Simulation summary

According to MS-B86bl, H(i)^0 in tetragonal Ba2F2BrI [P4mm] (supercell of 24 atoms) (remark: doubtful: differences from other cells or methods may come from unequal k-meshes, smearings or other settings) has a largest spin moment on one atom of 0.317 μB.
In experiments on Ba2IrO4 (I4/mmm), the ordered moment is 0.34 μB (for Ir, muon spin rotation). At the r2SCAN+D3(BJ)-ATM level, tetragonal Ba2IrO4 [P4/mmm] (remark: not the ground state) shows a largest spin moment on one atom of 1.357 μB.
At the HSE06 level, MnPdTe2 [R3m] shows a largest spin moment on one atom of 4.236 μB.
At the r2SCAN+rVV10 level, rhombohedral La2FeSnO6(11-20) surface [R-3] (slab thickness = 5.8 Å) (remark: not the ground state) shows a largest spin moment on one atom of 3.739 μB.
According to AM05+U, defect antifluorite Li6CoO4 has a largest spin moment on one atom of 2.604 μB.
At the PBEsol+SOC level, monoclinic H2MnAsO5 [C2/c] (remark: not the ground state) shows a largest spin moment on one atom of 3.610 μB and a largest orbital moment on one atom, in size of 0.012 μB.
Experimentally, CoPd (alloy, Fm-3m) has an ordered moment of 2 μB (for Co, neutron diffuse scattering). At the PBEsol level, trigonal CoPd [P3m1] shows a largest spin moment on one atom of 1.991 μB.
According to SCAN+rVV10, MnPtSe4 [P2/m] has a largest spin moment on one atom of 3.440 μB.
At the PBEsol level, monoclinic MnGeO3(001) surface (slab thickness = 10.3 Å) (remark: not the ground state) shows a largest spin moment on one atom of 4.252 μB.
In the lab, MnC4N6 (Pnnm) shows an ordered moment of 4.61 μB (for Mn, neutron powder diffraction). According to PBEsol, MnC4N6 [P42/mnm] (remark: not the ground state) has a largest spin moment on one atom of 4.188 μB.
At the HISS level, orthorhombic VGa2O4 [Imma] shows a largest spin moment on one atom of 2.367 μB.
At the r2SCAN level, a sheet of UNI shows a largest spin moment on one atom of 1.627 μB.
According to PBEsol, Li(In) in rhombohedral InGaZnO4 [R3m] (1 in every 4 substituted) (remark: doubtful: this method may have relaxed the cell to another structure than the given one) has a largest spin moment on one atom of 0.268 μB.
According to PBEsol+U, orthorhombic Ga2MnWO8(010) surface [Cmmm] (slab thickness = 10.0 Å) has a largest spin moment on one atom of 2.941 μB.
According to HSE06, Ni(i)^0 in monoclinic Cu2NiSiO5 [C2/m] (supercell of 36 atoms) has a largest spin moment on one atom of 1.748 μB.
According to PBEsol+SOC, monoclinic ZrVSi2O7 [C2] has a largest spin moment on one atom of 2.547 μB and a largest orbital moment on one atom, in size of 0.047 μB.